## rhombohedral Cd₃Mg₄S₄Se₃ in R3m, no. 160
SevenNet-l3i5+D3(BJ) (machine-learned potential) results
bulk modulus B: 53 GPa

## orthorhombic Rb₂PtS₂ in Immm, no. 71
PBE results
unit cell dimension a: 3.689 Å
b: 7.376 Å
c-axis lattice parameter: 10.02 Å
crystallographic density Dx: 5.242 g/cm3
average nearest-neighbor distance ⟨dNN⟩: 2.809 Å
shortest S–neighbor distance in the first coordination shell: 2.394 Å
observed: a = 3.64, b = 7.33, c = 9.87 Å (diffraction, on the paper's own axes)